First-principles data

At the DFT (r2SCAN) level, Mo on the Zr site in Hf2ZrFe9 (space group R-3m) (substitution level 1/4) shows an a-axis lattice constant of 4.930 Å, a unit-cell parameter c of 23.85 Å, an avg. dopant–NN distance (20 neighbors) of 3.077 Å and a volume change per atom of -0.729 %. At the DFT-PBEsol level, a (110) surface slab of Y3Zn2Ga (film thickness ~8 Å) shows an a-axis lattice constant of 4.971 Å, a cell parameter along the b axis of 10.63 Å, a mean nearest-neighbor separation of 2.988 Å and a thickness between the outermost atoms of 4.951 Å. According to DFT (r2SCAN), BaSrAg2Sb2 (space group P-3m1) has an a-axis lattice constant of 4.822 Å and a unit-cell parameter c of 8.983 Å. According to DFT (r2SCAN), Ta on the Hf site (9-fold site) in Hf3CuGa3 (space group C2/m) (x_Ta = 8.33%) has an a-axis lattice constant of 9.979 Å, a cell parameter along the b axis of 3.932 Å, a unit-cell parameter c of 13.01 Å, an avg. dopant–NN distance (9 neighbors) of 2.830 Å and a volume change per atom of -0.981 %. At the DFT (r2SCAN) level, In substituting for Ga (site 1 of 5) in Ga5AlAs4Sb2 (space group P3m1) (1 in 20) shows an a-axis lattice constant of 4.122 Å, a unit-cell parameter c of 20.40 Å, an avg. dopant–NN distance (4 neighbors) of 2.619 Å and a volume change per atom of 0.950 %. At the DFT (r2SCAN) level, Cu2ZnSnO4 (space group C2/m) shows an a-axis lattice constant of 11.71 Å, a cell parameter along the b axis of 3.158 Å and a unit-cell parameter c of 5.458 Å. At the DFT (r2SCAN) level, Sr on the Ba site in BaPt3 (space group R-3m) (substitution level 1/8) shows an a-axis lattice constant of 4.571 Å, a unit-cell parameter c of 16.20 Å, an avg. dopant–NN distance (2 neighbors) of 2.889 Å and a volume change per atom of -0.762 %. According to DFT (r2SCAN), Cs4RbCuSb2 (space group R-3m) has an a-axis lattice constant of 6.453 Å and a unit-cell parameter c of 29.43 Å. According to r2SCAN+D3(BJ), Sb on the Te site (next to 3 In) in In5Ga3Te2Se6 (space group P3m1) (substitution level 1/6) has an a-axis lattice constant of 3.975 Å, a unit-cell parameter c of 33.86 Å, an avg. dopant–NN distance (3 neighbors) of 2.803 Å and a volume change per atom of -0.381 %. According to DFT (r2SCAN), Pb on the Ga site (next to 4 Ga and 8 Ni) in delta-Ni5Ga3 (substitution level 1/12) has an a-axis lattice constant of 6.754 Å, a cell parameter along the b axis of 7.530 Å, a unit-cell parameter c of 3.726 Å, an avg. dopant–NN distance (12 neighbors) of 2.685 Å and a volume change per atom of 3.034 %. According to DFT (r2SCAN), In3Al3PAs5 (space group P1) has an a-axis lattice constant of 4.141 Å, a cell parameter along the b axis of 8.263 Å and a unit-cell parameter c of 9.263 Å. According to DFT (r2SCAN), BaSrO2 (space group P-6m2) has an a-axis lattice constant of 3.667 Å, a unit-cell parameter c of 6.433 Å, a density of 5.695 g/cm³, a mean nearest-neighbor separation of 2.637 Å and a min. internuclear distance of 2.614 Å. According to DFT-PBEsol, As on the Te site (next to 3 Hg and 1 Zn) in MgHg2Zn3Te6 (space group Cm) (x_As = 16.7%) has an a-axis lattice constant of 22.77 Å, a cell parameter along the b axis of 4.316 Å, a unit-cell parameter c of 7.257 Å, an avg. dopant–NN distance (4 neighbors) of 2.541 Å and a volume change per atom of -4.108 %. At the r2SCAN+D3(BJ) level, InAlTe3 (space group R3m) shows an a-axis lattice constant of 4.123 Å, a unit-cell parameter c of 29.58 Å, a density of 6.001 g/cm³, a mean nearest-neighbor separation of 2.821 Å and an average layer-to-layer distance of 9.859 Å. According to DFT (r2SCAN), N on the O site (site 4 of 4) in LaTiP2O8 (space group C2) (substitution level 1/32) has an a-axis lattice constant of 8.055 Å, a cell parameter along the b axis of 5.257 Å, a unit-cell parameter c of 7.307 Å, an average nearest-neighbor distance at the doped site of 1.579 Å and a volume change per atom of -0.012 %. According to DFT (r2SCAN), Al substituting for Cd (site 2 of 4) in Mg2Cd4S5Se (space group Cm) (1 in 12) has an a-axis lattice constant of 15.26 Å, a cell parameter along the b axis of 4.142 Å, a unit-cell parameter c of 9.828 Å, an avg. dopant–NN distance (4 neighbors) of 2.333 Å and a volume change per atom of -0.291 %. At the DFT (r2SCAN) level, Nb substituting for U in UReB4 (space group Cmmm) (1 in 4) shows an a-axis lattice constant of 7.264 Å, a cell parameter along the b axis of 9.300 Å, a unit-cell parameter c of 3.538 Å, an avg. dopant–NN distance (18 neighbors) of 2.752 Å and a volume change per atom of -2.127 %. According to DFT (r2SCAN), Rh on the Co site in LaCoAl (space group Pbcm) (substitution level 1/8) has an a-axis lattice constant of 5.688 Å, a cell parameter along the b axis of 7.736 Å, a unit-cell parameter c of 5.452 Å, an avg. dopant–NN distance (11 neighbors) of 2.926 Å and a volume change per atom of 1.109 %. At the DFT (r2SCAN) level, Hf2Nb2C3 (space group C2/m) shows an a-axis lattice constant of 10.82 Å, a cell parameter along the b axis of 3.238 Å, a unit-cell parameter c of 5.512 Å, a density of 10.23 g/cm³, a mean nearest-neighbor separation of 2.200 Å and a β (conventional cell) of 103.2 °. According to DFT (r2SCAN), Sc6Sn2O (space group Fm-3m) has an a-axis lattice constant of 8.948 Å, a density of 4.851 g/cm³, a mean nearest-neighbor separation of 2.430 Å and a min. internuclear distance of 2.221 Å. At the DFT (r2SCAN) level, ScNiSn (space group Pnma) shows an a-axis lattice constant of 6.673 Å, a cell parameter along the b axis of 4.347 Å, a unit-cell parameter c of 7.442 Å, a density of 6.842 g/cm³, a mean nearest-neighbor separation of 2.636 Å and a min. internuclear distance of 2.516 Å. As measured, ScNiSn (Pnma) has a = 6.637 Å (X-ray diffraction, on the paper's own axes). According to DFT (r2SCAN), CaAg3In (space group I4mm) has an a-axis lattice constant of 4.184 Å, a unit-cell parameter c of 12.94 Å, a density of 7.018 g/cm³, a mean nearest-neighbor separation of 2.843 Å and a min. internuclear distance of 2.730 Å. At the DFT (r2SCAN) level, Hf6MoAl (space group C2/m) shows an a-axis lattice constant of 6.458 Å, a cell parameter along the b axis of 6.458 Å and a unit-cell parameter c of 8.459 Å. At the rev-vdW-DF2 level, Ga substituting for Te (site 1 of 3) in α-As2Te3 (space group C2/m) (1 in 18) shows an a-axis lattice constant of 13.34 Å, a cell parameter along the b axis of 4.112 Å, a unit-cell parameter c of 10.30 Å, an avg. dopant–NN distance (3 neighbors) of 2.664 Å and a volume change per atom of -3.697 %.